Compound, Symmetry, Method, Remark, Computed energy band gap [eV], lab value
tetragonal CaC2, "I4/mmm, No. 139", hybrid DFT (HSE06), -, 2.53, -
4H-ZnS, P63mc, hybrid DFT (HSE06), -, 3.32, band gap = 3.85 eV (4H)
orthorhombic Cu9Al27As17NSe18, "Pmm2, No. 25", r²SCANh, -, 1.65, -
monoclinic HfSi2O6, "C2/c, No. 15", DD-r²SCANH with spin-orbit coupling, -, 8.42, -
monoclinic TbMoO4Cl, "C2/m, No. 12", DFT (r2SCAN), 4f levels left out, 2.99, -
monoclinic La6Au2C, "P21/c, No. 14", hybrid DFT (HSE06), -, 0.00, -
tetragonal Ag2CdSiTe4, "I-42m, No. 121", r²SCAN+rVV10, -, 0.66, -
Ta4AlC3, P63/mmc, DFT (r2SCAN), -, 0.00, "band gap = 0 eV (β, metallic, no gap)"
orthorhombic AgMg2GaS4, "Pmn21, No. 31", hybrid DFT (HSE06), -, 3.43, -
TiRh5, Cmmm, DFT (r2SCAN), -, 0.00, -
pseudowollastonite-type SrSiO3, -, hybrid DFT (HSE06), -, 6.47, -
trigonal Ag18FeN6Se5O18, "P3, No. 143", DFT (r2SCAN), -, 0.88, -
CsAuSiS3, C2/m, hybrid DFT (HSE06), -, 2.86, -
orthorhombic ScAlN2, "Pmc21, No. 26", hybrid DFT (HSE06), -, 4.23, -
orthorhombic Pr2PdO4, "Cmce, No. 64", r²SCANh, 4f levels left out, 1.05, -
triclinic BiNbO4, -, hybrid DFT (HSE06), -, 3.85, "band gap = 3.36 eV (powder, diffuse reflectance)"
orthorhombic Y2Ti3O9, "Pmc21, No. 26", DFT (r2SCAN), -, 3.36, -
monoclinic MnGa7Al24N32, "Cm, No. 8", hybrid DFT (HSE06), -, 1.76, -
wurtzite GaAs, P63mc, hybrid DFT (HSE06), -, 1.29, "GaAs (zincblende, F-43m): band gap = 1.42 eV (298 K)"
monoclinic MgZr5N6, "C2/m, No. 12", DFT (r2SCAN), -, 0.00, -
rock-salt YbO, -, hybrid DFT (HSE06), -, 0.63, "YbO (Fm-3m): band gap = 0.25 eV (film, optical absorption)"
monoclinic KAlTe2, "C2/c, No. 15", hybrid DFT (HSE06), -, 2.84, -
orthorhombic K2LiAlP2, "Ibam, No. 72", HSE06+D3, -, 2.81, -
monoclinic K3TeF7, "Cm, No. 8", G0W0 with spin-orbit coupling, -, 7.58, -